{"compound": "rhombohedral ordered Ga0.5Al1.5O3", "space_group": "R3, No. 146", "system": "(0001)-plane biaxial strain: +1.5%", "measured": "Ga0.5Al1.5O3 (alloy, R-3c): band gap 7.88 eV (film, XPS energy-loss onset)", "method": "GW (G0W0@PBE)", "computed minimum vertical band gap [eV]": 7.352}